copper(II) molybdate-III by r2SCAN (remark: not the ground state) → mean atomic volume 11 Å3/atom; vs observed: volume = 11.13 Å³/atom (diffraction)
BiCuPb (F-43m), at 3 GPa by SG4 → mean atomic volume 24 Å3/atom
In<sub>2</sub>NbTi (P4/mmm) by AM05 → mean atomic volume 19 Å3/atom
NiTa<sub>2</sub> (Fmmm) by r²SCAN+rVV10 → mean atomic volume 15 Å3/atom; vs observed: NiTa2 (I4/mcm): volume = 15.69 Å³/atom (diffraction)